Computed values

Compound & Space group & Case & Functional & Remark & Result & measured \\
\hline
MnFe2Si & Fm-3m, cubic & In substitutional on Mn, substitution level 1/8 & GGA-PBEsol & - & a-axis lattice constant 5.560 Å; ⟨d_NN⟩ (dopant site, 8-fold coordination) 2.496 Å; volume change per atom 2.181 % & - \\
ZnV2O4 & I41/amd & - & GGA-PBEsol & - & a-axis lattice constant 5.840 Å; unit-cell parameter c 8.378 Å & a = 5.953, c = 8.374 Å (1.8 K, neutron powder diffraction) \\
ordered Cd0.25Hg0.25Zn0.5S0.75Se0.25 & Cm, monoclinic & - & SOGGA11 & - & directional harmonic mean hole mass ⟨1/m_h*⟩⁻¹ 0.444 m0; mixing energy relative to Hg2Zn2S3Se and Cd2Zn2S3Se in the Cm structure -1.397 meV atom⁻¹ & - \\
Ca4Cu3AgTe4F4 & I-42m, tetragonal & - & PET-MAD-S 1.6+D3(BJ) (machine-learned potential) & - & E_f -2.1 eV/atom & - \\
Sn2TeSe6 & C2/m, monoclinic & - & TASK & doubtful & electron effective mass 0.42 m0 & - \\
GaAl2P3 & C2221 & - & r2SCAN+SOC & doubtful: it includes the strain energy of another functional's geometry & E_f -0.7 eV/atom & - \\
Tl2MnSnBr6 & R-3 & - & DD-r2SCANH & - & calculated energy gap 3.2 eV & - \\
Ti2Nb3N5 & C2/m, monoclinic & - & r²SCAN & - & DOS near E_F (about ±0.2 eV) 0.419 states/eV per atom & - \\
ordered CoIn0.2Al0.8 & P4/mmm, tetragonal & (110) facet, thickness t = 6.0 Å & HSE06 & - & WF 4.6 eV & - \\
MgH2OCl2 & Pnma, orthorhombic & Se substitutional on Cl (4-fold site), doped with 6.25% selenium & GGA-PBEsol & - & total magnetization of the cell 1.001 μB; largest on-site spin moment 0.482 μB & - \\
tantalum tetratelluride (TaTe4) & C2/c, monoclinic & Mn substitutional on Ta, substitution level 1/6 & GGA-PBEsol & doubtful: the moment doesn't fit the electron count, so bands are partly filled on this k-mesh & calculated energy separation between the highest filled and lowest empty states 0.000 eV & - \\
Cu8In & I4/mmm, tetragonal & (100) facet, thickness t = 11.6 Å & LDA & doubtful: it includes the strain energy of another functional's geometry & surface energy γ 2.2 J/m^2 & - \\